[PBEsol] Ga3AlN4 [P-43m], -1% uniaxial strain along [111]: strain energy = 1.344 meV atom⁻¹, longitudinal stress in uniaxial tension (+) or compression (−) = -3.746 GPa
[LDA] SnPtS4 [P2/m], -2% biaxial strain in the (100) plane: computed electronic band gap = 0.8 eV
[PET-OMat-S (machine-learned potential)] CsGaS2-mC16: volume = 33 Å³ per atom; vs expt.: volume = 30.83 Å³/atom (diffraction)
[LDA] LaAg2In [#225], ε_biax = +3% in the (110) plane: density of states N(E) averaged over approximately E_F ± 0.2 eV = 0.450 states/eV per atom, average v_F = 5.587 10⁵ m/s
[PBE] Ba2FeNiO6 [#123]: ρ = 6.408 g/cm^3, average nearest-neighbor distance = 2.119 Å, lattice parameter a = 3.960 Å, lattice parameter c = 8.019 Å, ⟨d⟩ from the Fe site to its 6 NNs = 1.951 Å
[r²SCAN] Ti3C2 MXene [#194]: E_f = -0.9 eV atom⁻¹
[rev-vdW-DF2] ZrWS3Se [#156]: density of states N(E) averaged over approximately E_F ± 0.2 eV = 0.238 states/eV per atom
[LDA] LiBS2 [#156]: volume = 14 Å³ per atom